NZP-type CsZr2(PO4)3: calculated and measured properties

Volume
- calculated, r²SCAN+rVV10: 14.81 Å³/atom
- calculated, r²SCAN: 14.95 Å³/atom
- lab: 14.69 Å³/atom (diffraction)

Density
- calculated, r²SCAN: 3.7 g/cm³
- calculated, r²SCAN+rVV10: 3.74 g/cm³
- lab: 3.75 g/cm³ (single crystal, X-ray density, X-ray diffraction)